Computed values

GW (G₀W₀@PBE) gives CaCdZn2O4 (Amm2) (+3% biaxial strain in the (010) plane) a theoretical smallest direct gap of 1.510 eV.
HSE06@PBE gives rhombohedral ZnHgSSe (R3m) a theoretical smallest direct gap of 1.207 eV.
HSE06@PBE predicts that Ge2ZrHfO6 (Pmm2) has a theoretical smallest direct gap of 3.109 eV.
TPSS predicts that Li2TaNbO6 (R-3) (+1.6% biaxial strain in the (0001) plane, other dimensions held) has a theoretical smallest direct gap of 3.047 eV.
B3LYP+D3(BJ) predicts that monoclinic AlScY6N8 (C2/m) has a theoretical smallest direct gap of 1.919 eV.
HSE06@PBE gives monoclinic MoWO6 (Pc) (+3.6% shear strain between [001] and [010]) a theoretical smallest direct gap of 3.348 eV.
HSE06@PBE predicts that monoclinic PdSe2O5 (C2/c) (-3% biaxial strain in the (010) plane) has a theoretical smallest direct gap of 2.361 eV.
PBEsol predicts that orthorhombic AgYSTe (Pmm2) (on the lattice of ScAgSTe) has a theoretical smallest direct gap of 0.334 eV.
HSE06@PBE predicts that trigonal Zn3PbMg2Te6 (P3m1) has a theoretical smallest direct gap of 2.034 eV.
B3LYP gives tetragonal bismuth vanadium tetraoxide (P4/nbm) (+0.8% uniaxial strain along [100]) a theoretical smallest direct gap of 2.636 eV.
r2SCAN0 predicts that cubic SnSiO4 (F-43m) has a theoretical smallest direct gap of 6.077 eV.
revPBE predicts that trigonal Pb6S5Se (P-3m1) (+3% biaxial strain in the (0001) plane) has a theoretical smallest direct gap of 0.583 eV.
PBE0@PBE gives hexagonal Be3PbO4 (P-62c) a theoretical smallest direct gap of 5.275 eV.
rev-vdW-DF2 gives monoclinic Pb2SeTe (P2_1/m) a theoretical smallest direct gap of 0.562 eV. In experiments on PbSe0.5Te0.5 (alloy, Fm-3m), the band gap is 0.3 eV (300 K, optical gap).
r2SCAN+D3(BJ) predicts that zinc-blende AlP (F-43m) (-1% biaxial strain in the (110) plane) has a theoretical smallest direct gap of 3.817 eV. Experiment gives unstrained AlP (zincblende, F-43m) a smallest direct gap of 3.62 eV (298 K).
HSE06@PBE gives monoclinic Ga2PAs (Cm) (+1.6% uniaxial strain along [001]) a theoretical smallest direct gap of 1.690 eV. Measurements on GaP0.5As0.5 (alloy, F-43m) find a smallest direct gap of 2.04 eV (polycrystal, 1e+17 carriers per cm³, 300 K, electroreflectance).
PBEsol predicts that tetragonal AlBN2 (P-4m2) (-2% biaxial strain in the (100) plane) has a theoretical smallest direct gap of 2.662 eV.
LDA gives orthorhombic ZnPbMgS3 (Imm2) (at 4 GPa) a theoretical smallest direct gap of 1.500 eV.
HSE06@PBE gives tetragonal SnCdO2 (P4mm) (at 3 GPa) a theoretical smallest direct gap of 1.411 eV.
PBEsol gives trigonal Pt3Ti3Ge2Si (P3m1) (+0.5% biaxial strain in the (0001) plane) a theoretical smallest direct gap of 1.347 eV.
HSE06@PBE gives tetragonal caesium lead bromide (I4/mcm) a theoretical smallest direct gap of 2.258 eV.
PBEsol predicts that ZrO2 (Pca21) (+3% biaxial strain in the (100) plane, other dimensions held) has a theoretical smallest direct gap of 3.759 eV. In the lab, unstrained ZrO2 (monoclinic, P21/c) shows a smallest direct gap of 5.3 eV (electron energy loss spectroscopy).
HSE06@PBE gives monoclinic Zn2CdO3 (Cm) (+0.75% uniaxial strain along [100]) a theoretical smallest direct gap of 1.750 eV.
r2SCAN+D3(BJ) gives rhombohedral arsenous iodide (R-3) (at 1 GPa) a theoretical smallest direct gap of 2.193 eV.